DFT results

orthorhombic MgN4Ti3 (Cmmm) was studied in DFT-r2SCAN, where its bulk resistivity at room temperature equals 29.4 μΩ cm.

Within DFT-r2SCAN, hexagonal LaMgPd (P-62m) is found to have a bulk resistivity at room temperature of 65.5 μΩ cm.

Within DFT-PBEsol, 1T-titanium(IV) telluride is found to have a bulk resistivity at room temperature of 42.3 μΩ cm. Measurements on it find a resistivity of 439 μΩ cm (single crystal, 295 K).

Within DFT-PBEsol, SrNiSn2 (Cmcm) is found to have a bulk resistivity at room temperature of 26.0 μΩ cm.

Within DFT-PBEsol, LiSr2NiN2 (Pmmm) is found to have a bulk resistivity at room temperature of 4.5 μΩ cm.

tetragonal CaH4Y (P4/mmm) was studied in DFT-r2SCAN, where its bulk resistivity at room temperature equals 28.4 μΩ cm.

Within DFT-PBEsol, YZnAl (P-3m1) is found to have a bulk resistivity at room temperature of 42.9 μΩ cm.

Within DFT-r2SCAN, C14 ZrAl2 (P63/mmc) is found to have a bulk resistivity at room temperature of 35.3 μΩ cm.

Within DFT-r2SCAN, hexagonal BeCTh (P63/mmc) is found to have a bulk resistivity at room temperature of 14.8 μΩ cm.

tetragonal H2Pd3Sc (I4/mmm) was studied in DFT-r2SCAN, where its bulk resistivity at room temperature equals 12.6 μΩ cm.

orthorhombic SnY (Cmcm) was studied in DFT-PBEsol, where its bulk resistivity at room temperature equals 27.9 μΩ cm.

RbPd2As2 (Cmcm) was studied in DFT-r2SCAN, where its bulk resistivity at room temperature equals 50.9 μΩ cm.

Within DFT-PBEsol, PtCdIn (P4/nmm) is found to have a bulk resistivity at room temperature of 6.3 μΩ cm.

Within DFT-r2SCAN, orthorhombic As3CaTh2 (Immm) is found to have a bulk resistivity at room temperature of 27.1 μΩ cm.

Within DFT-r2SCAN, GaHf2AsTe2 (P-4m2) is found to have a bulk resistivity at room temperature of 63.8 μΩ cm.

Within DFT-r2SCAN, orthorhombic TiB (titanium monoboride) (Cmcm) is found to have a bulk resistivity at room temperature of 14.9 μΩ cm. In the lab, TiB (Pnma) shows a resistivity of 40 μΩ cm (293 K).

NiAs-type TiAs (P63/mmc) was studied in DFT-r2SCAN, where its bulk resistivity at room temperature equals 33.2 μΩ cm.

orthorhombic H2LiPd3 (Cmmm) was studied in DFT-PBEsol, where its bulk resistivity at room temperature equals 13.0 μΩ cm.

Within DFT-r2SCAN, orthorhombic HMgRh (Pmma) is found to have a bulk resistivity at room temperature of 12.6 μΩ cm.

tetragonal Ni2P2Yb (I4/mmm) was studied in DFT-PBEsol, where its bulk resistivity at room temperature equals 10.1 μΩ cm.

tetragonal Ga4Sr (I4/mmm) was studied in DFT-PBEsol, where its bulk resistivity at room temperature equals 18.1 μΩ cm.

Within DFT-r2SCAN, trigonal H7N2Sc6 (P-31m) is found to have a bulk resistivity at room temperature of 48.5 μΩ cm.

Within DFT-r2SCAN, tetragonal Cu2KS2 (I4/mmm) is found to have a bulk resistivity at room temperature of 49.5 μΩ cm.

tetragonal CsPd5Te2Tl (P4/mmm) was studied in DFT-PBEsol, where its bulk resistivity at room temperature equals 36.6 μΩ cm.

CsCl-type CdLu (Pm-3m) was studied in DFT-PBEsol, where its bulk resistivity at room temperature equals 18.8 μΩ cm.

Within DFT-r2SCAN, trigonal As2Sc3Te (P-3m1) is found to have a bulk resistivity at room temperature of 19.6 μΩ cm.

Within DFT-r2SCAN, cubic GaNY3 (Pm-3m) is found to have a bulk resistivity at room temperature of 27.2 μΩ cm.

Within DFT-r2SCAN, tetragonal Pt4RbSi3 (P4/mmm) is found to have a bulk resistivity at room temperature of 20.0 μΩ cm.

tetragonal TiAl3 (titanium trialuminide) (I4/mmm) was studied in DFT-r2SCAN, where its bulk resistivity at room temperature equals 13.8 μΩ cm. Experiment gives TiAl3 (phase not stated) a resistivity of 16.5 μΩ cm (fused sample).

tetragonal AsGeHf (P4/nmm) was studied in DFT-r2SCAN, where its bulk resistivity at room temperature equals 19.9 μΩ cm.

Within DFT-r2SCAN, rhombohedral Ag2Li2Pd (R-3m) is found to have a bulk resistivity at room temperature of 3.6 μΩ cm.

HfSiAs (P4/nmm) was studied in DFT-r2SCAN, where its bulk resistivity at room temperature equals 18.2 μΩ cm.